DFT (PBEsol) run on ordered Ta0.25Nb0.75N (Cm, #8) finished: cell volume per atom = 11 Å³ per atom
hybrid DFT (HSE06) run on Mo2Al3 (I4/mmm, #139), (001) biaxial strain, ε = -2.4% finished: cell volume per atom = 15 Å³ per atom
MACE-MPA-0 (machine-learned potential) run on CrFe2Rh (I-4m2, #119) finished: cell volume per atom = 12 Å³ per atom
PET-OMAD-S (machine-learned potential) run on AlN finished: cell volume per atom = 10 Å³ per atom; vs experiment: volume = 10.43 Å³/atom (diffraction)
DFT (PBEsol) run on RuSn2 (I4/mcm, #140), -0.8% uniaxial deformation along [100] finished: cell volume per atom = 19 Å³ per atom; vs experiment: unstrained RuSn2 (I4/mcm): volume = 19.37 Å³/atom (diffraction)
DFT (r2SCAN) run on Y4PtGa3 (Imm2, #44) finished: cell volume per atom = 23 Å³ per atom
r²SCAN+rVV10 run on V3Al (P63/mmc, #194) finished: cell volume per atom = 14 Å³ per atom
DFT (PBEsol) run on In2SnS4 (Cmcm, #63) finished: cell volume per atom = 22 Å³ per atom
MACE-MPA-0 (machine-learned potential) run on CaPtSe3 (P63/mmc, #194) (remark: doubtful: it relaxed to a cell whose proportions differ from the given one's by over 8%) finished: cell volume per atom = 25 Å³ per atom
r²SCAN+rVV10 run on Pd6SbTe2 (I4mm, #107), (001) biaxial strain, ε = +0.5% finished: cell volume per atom = 19 Å³ per atom
MACE-MPA-0 (machine-learned potential) run on Cu2CoSiSe4 (Pmn21, #31) (remark: not the ground state) finished: cell volume per atom = 21 Å³ per atom
rev-vdW-DF2 run on VPt2S6 (P-3m1, #164) finished: cell volume per atom = 18 Å³ per atom
DFT (r2SCAN) run on Au2O (Imma, #74) finished: cell volume per atom = 17 Å³ per atom
PET-OMAD-S (machine-learned potential) run on AgAlSnS4 (C2, #5) finished: cell volume per atom = 23 Å³ per atom
DFT (PBEsol) run on USbTe (I4/mmm, #139) finished: cell volume per atom = 26 Å³ per atom; vs experiment: USbTe (P4/nmm): volume = 28.15 Å³/atom (diffraction)
vdW-DF2 run on Cu2SiSe2S (Cmc21, #36) finished: cell volume per atom = 22 Å³ per atom
HSE06+D3(BJ) run on TaSn2S2Se4 (Cm) finished: cell volume per atom = 23 Å³ per atom
hybrid DFT (HSE06) run on Mg5OSe4 (Immm, #71) finished: cell volume per atom = 18 Å³ per atom
DFT (PBEsol) run on Cu10AlIn (P-62m) finished: cell volume per atom = 12 Å³ per atom
N12 run on FeSn4 (P4/mcc, #124), (001) biaxial strain, ε = +1.5% finished: cell volume per atom = 22 Å³ per atom
PET-OMAD-S (machine-learned potential) run on Mg2Si3 (Pnnm) finished: cell volume per atom = 19 Å³ per atom
PET-OMat-S+D3(BJ) (machine-learned potential) run on NaAcPb2S4 (Fmmm, #69) finished: cell volume per atom = 26 Å³ per atom
DFT (r2SCAN) run on WAs2 (C2/m), +1.6% biaxial strain in the (001) plane finished: cell volume per atom = 17 Å³ per atom
DFT (PBEsol) run on ScAl2Ga2N5 (I-4m2, #119), (001) biaxial strain, ε = +0.5% finished: cell volume per atom = 12 Å³ per atom
DFT (PBEsol) run on RuAgCu2 (P2/m), +1.2% biaxial strain in the (001) plane finished: cell volume per atom = 14 Å³ per atom
EAM (force field) run on TiAl2 (Cmmm), at 1.5 GPa finished: cell volume per atom = 17 Å³ per atom; vs experiment: TiAl2 (Cmmm) at ambient pressure: volume = 16.09 Å³/atom (diffraction)
DFT (r2SCAN) run on Ta4Ru2NiAl9 (P4mm, #99), (001) biaxial strain, ε = -1.5% finished: cell volume per atom = 15 Å³ per atom
DFT-LDA run on IrB (P-6m2, #187) finished: cell volume per atom = 10 Å³ per atom
DFT (PBEsol) run on Ti2VNi3 (R-3m, #166), +2% uniaxial deformation along [1-100] finished: cell volume per atom = 13 Å³ per atom
GAM run on Pb2Cd2SnS5 (I4mm, #107), (110) biaxial strain, ε = -1% finished: cell volume per atom = 26 Å³ per atom
DFT (PBEsol) run on NbAg2 (Immm, #71) finished: cell volume per atom = 17 Å³ per atom
PET-MAD-S 1.6 (machine-learned potential) run on WTiO4 (I41md, #109), (001) biaxial strain, ε = +1.6% finished: cell volume per atom = 11 Å³ per atom